Computed values

Compound & Symmetry & Case & Theory & Result & experiment \\
\hline
scandium(II) oxide (ScO) & Pmmn, #59 & - & r²SCAN & cell volume per atom 14.4 Å^3/atom & - \\
PdTl$_2$As & R3m, #160 & - & r²SCAN & cell volume per atom 26.6 Å^3/atom & - \\
spinel cadmium dichromium tetraoxide & Fd$\bar{3}$m, #227 & - & r²SCAN & heat of formation -2.13 eV atom⁻¹ & - \\
columbite-(Mn) (manganese(II) niobate) & - & - & a learned potential, on slabs that it relaxed and DFT didn't & Wulff-averaged surface energy from slabs optimized by a machine learning interatomic potential without DFT relaxation 1.19 J/m²; relative area of the predominant {hkl} family on the equilibrium crystal shape (ECS), from MLIP-optimized slabs without DFT reoptimization 32 %; flatness of the Wulff polyhedron based on surface slabs relaxed only with a machine-learned force field 1.09; Wulff shape elongation (MLIP-relaxed slabs, no DFT relaxation) 1.09; sphericity Ψ of the Wulff construction from slabs optimized with a machine-learned interatomic potential and not with DFT 0.949 & - \\
ZrNiSi2 & Cmcm & - & GGA-PBEsol & mean formation energy of a set of vacancies 1.25 eV & - \\
BaAl4 & I4/mmm & (101) surface & GGA-PBEsol & surface formation energy 0.95 J/m² & - \\
Fe13Co3 & P4/mmm & (110) surface & RPBE & RPBE ΔE$_{ads}$(*O) -0.64 eV; RPBE ΔE$_{ads}$(*C) 1.23 eV; RPBE adsorption energy difference E$_{ads}$(C) − E$_{ads}$(O) 1.88 eV & - \\
K$_3$Mg$_2$F$_7$ & I4/mmm, #139 & - & a hybrid's calculation of manganese's light (HSE06 ΔSCF on r2SCAN+U's structure, scaled to measurement) & Mn²⁺ photoluminescence (PL) energy 2.076 eV & - \\
Hf$_2$BN & Cmcm, #63 & (111)-oriented surface & r²SCAN & WF 3.19 eV & - \\
Zr4VO8 & C2 & - & r2SCAN+U+rVV10 & modulus of elasticity in shear 60 GPa; Young's modulus (Y) 154 GPa & - \\
BaMoSiO6 & Fddd & (100) surface & r²SCAN & surface formation energy 0.59 J/m² & - \\
MgZn$_2$Se$_3$ & Cc, #9 & (13$\bar{3}$)-oriented surface & r2SCAN+rVV10 & surface formation energy 0.58 J/m² & - \\
V3SiC & Cmcm & (130) surface & r2SCAN+rVV10 & WF 4.68 eV & - \\
In & I4/mmm & (100) surface & r²SCAN & surface formation energy 0.38 J/m² & In (I4/mmm): mean surface energy 0.63 J/m² (generally measured just below the melting point) \\
CrB-type manganese monoboride & - & (010)-oriented surface & r²SCAN & r2SCAN molecular adsorption energy of H$_2$O -0.43 eV & - \\
Zr$_5$Si$_3$B & P6$_3$/mcm, #193 & (21$\bar{3}$0)-oriented surface & r²SCAN & surface formation energy 2.00 J/m² & - \\